DFT results

DFT (LDA) predicts that LiRuCl6 [P-1, triclinic] has a maximum spin magnetic moment on a single atom of 1.462 μ_B. MGGAC predicts that CaCoS2O8 [C2/m, monoclinic] has a maximum spin magnetic moment on a single atom of 2.793 μ_B. When unstrained NiMoO4 (C2/m) is measured, the ordered moment is 1.45 μB (for Ni, 1.5 K, neutron powder diffraction). DFT-PBEsol gives wolframite-type nickel(II) molybdate [P2/c, monoclinic] ((001) in-plane biaxial strain of -3%) (remark: not the ground state) a maximum spin magnetic moment on a single atom of 1.414 μ_B, a strain energy per atom of 16.76 meV atom⁻¹ and a mean in-plane stress σ∥ (positive = tensile) of -9.023 GPa. WC predicts that MgMn3SeTe3 [C2] has a maximum spin magnetic moment on a single atom of 4.010 μ_B. r2SCAN+rVV10 predicts that Cd2MnI6 [P-31m] has a maximum spin magnetic moment on a single atom of 4.638 μ_B. rVV10 predicts that Fe2BiNbO6 [R3] has a maximum spin magnetic moment on a single atom of 3.512 μ_B. B3PW91 gives Gd3KNa2S6 [C2/m, monoclinic] a maximum spin magnetic moment on a single atom of 6.851 μ_B. DFT (r2SCAN) predicts that CdHgMn2Te4 [P3m1, trigonal] (keeping the CdHgZn2Te4 lattice) has a maximum spin magnetic moment on a single atom of 4.565 μ_B.